Task: estimate the DFT (PBEsol) result for Fe2CoNi3B6 in Amm2 (-1.5% biaxial strain in the (010) plane).
Answer: average volume per atom 8 Å³/atom

Q: What does DFT (PBEsol) give for Sb₂CoNiO₆ in P4mm?
A: The average volume per atom is 11 Å³/atom.

Task: estimate the PET-OMat-S (machine-learned potential) result for WRh in Pm-3m.
Answer: average volume per atom 15 Å³/atom

Task: estimate the GFN1-xTB (tight binding) result for diamond cubic Sn.
Answer: average volume per atom 34 Å³/atom
Experimentally, Sn (Fd-3m) has a volume of 34.19 Å³/atom (diffraction).

Q: What does rev-vdW-DF2 give for InPbTe in R-3m (at 6 gigapascals)?
A: The average volume per atom is 32 Å³/atom.

Task: estimate the PET-MAD-S 1.6 (machine-learned potential) result for cadmium thiogallate (CdGa₂S₄).
Answer: average volume per atom 23 Å³/atom
As measured, it has a volume of 22.37 Å³/atom (diffraction).

Task: estimate the EAM (force field) result for TiZr2Al in R-3m (+0.8% uniaxial strain along [11-20]).
Answer: average volume per atom 21 Å³/atom

Q: What does SevenNet-0 (machine-learned potential) give for InGaO₃ in Cm (ε_[010] = +1%, uniaxial)?
A: The average volume per atom is 13 Å³/atom.
In experiments on unstrained InGaO3 (P63/mmc), the volume is 11.42 Å³/atom (diffraction).